Calculated properties

| Formula | Space group | System | measured | Theory | Calculated electronic band gap [eV] |
|---|---|---|---|---|---|
| La₂AsBi | Imma, #74 | - | - | DFT-HSE06 | 0.00 |
| InTi₄N₂S | P-6m2, #187 | - | - | HSEsol | 0.00 |
| ordered CdS₀.₄Se₀.₆ | I4/mmm, #139 | -3.6% uniaxial strain along [001] | - | DFT-HSE06 | 0.48 |
| Ba4Sn3Ge9 | Cm | +1.6% uniaxial strain along [001], other dimensions held | - | DFT-PBEsol | 0.00 |
| RuTi₂PbO₆ | Fm-3m, #225 | at 8 GPa | - | DFT (LDA) | 0.00 |
| rock-salt GaN | Fm-3m | -0.75% biaxial strain in the (110) plane | unstrained GaN (hexagonal, P63mc): band gap = 3.44 eV (298 K) | DD-RSH-CAM | 2.48 |
| In₂Sb₂S₃Te₃ | P2/m, #10 | - | - | TPSS | 0.00 |
| C4H7BrINS2 | Cc | at 3 GPa | - | DSH | 4.31 |
| InAu₅ | P-62m, #189 | - | - | OFR2 | 0.00 |
| YTaO4 | Cmc21 | +1.5% uniaxial strain along [001] | YTaO4 (P2/c): optical gap = 5.1 eV (at an unstated temperature, from absorption and luminescence, on a powder) | DFT-HSE06 | 5.07 |
| Po3AsP | P2/c | +1.5% biaxial strain in the (100) plane | - | r2SCAN+rVV10 | 0.00 |
| AgCuHgSiSe4 | I-4 | - | - | r2SCAN+rVV10 | 0.17 |